First-principles data

At the PBEsol level, NiAl3 [P-6m2] shows a computed bandgap energy of 0.00 eV. Experimentally, NiAl3 (Pnma) has a band gap of 0 eV (metallic, no gap). According to rSCAN, NbAu [P4/nmm] has a computed bandgap energy of 0.00 eV. According to PBEsol, Au3Li [Pm-3m] has a ΔH_f of -0.36 eV/atom. At the PBEsol level, Be2GaN2Cl [P-6m2] (same cell size and shape as Be2LuN2Cl) shows an electron effective mass of 0.23 m0. At the LDA level, CuZn3O4 [C2/m] shows an electronic DOS in a window of about ±0.2 eV centered on the Fermi energy of 0.173 states/eV per atom, a degree of spin polarisation around E_F of 0.22 % and a maximum atom-resolved spin moment of 0.489 Bohr magnetons. At the MS2 level, IrMoO5 [Pmma] shows an electronic DOS in a window of about ±0.4 eV centered on the Fermi energy of 0.351 states/eV per atom. According to r2SCAN, delta-YH2 has a volume of 11.7 Å³/atom. As measured, it has a volume of 11.71 Å³/atom (diffraction). At the PBE level, Te2SO9 [Cmmm] (under an applied pressure of 8 GPa) shows a cell parameter a of 6.961 Å, a lattice parameter b of 11.77 Å, a cell length c of 3.722 Å, a ρ_calc of 4.697 g/cm3, a nearest-neighbor distance averaged over all atoms of 1.772 Å and a d_min(Te–first shell) of 1.861 Å. At the r2SCAN level, NaTmO2 [I41/amd] (biaxially strained by +3% in the (001) plane) shows a maximum atom-resolved spin moment of 1.894 Bohr magnetons. According to optB86b-vdW, GeCSe4 [Cc] has a directionally averaged hole effective mass (harmonic mean) of 0.994 m0. At the PET-MAD-S 1.6 (machine-learned potential) level, Na2AlBC2 [P-6m2] (under an applied pressure of 2 GPa) shows a volume of 12.1 Å³/atom. According to PBEsol, LaYSc2O6 [I-42m] (biaxially strained by +1.5% in the (110) plane) has an E_strained − E_unstrained of 5.922 meV per atom and an avg. in-plane stress (+ = tension) of 5.111 GPa.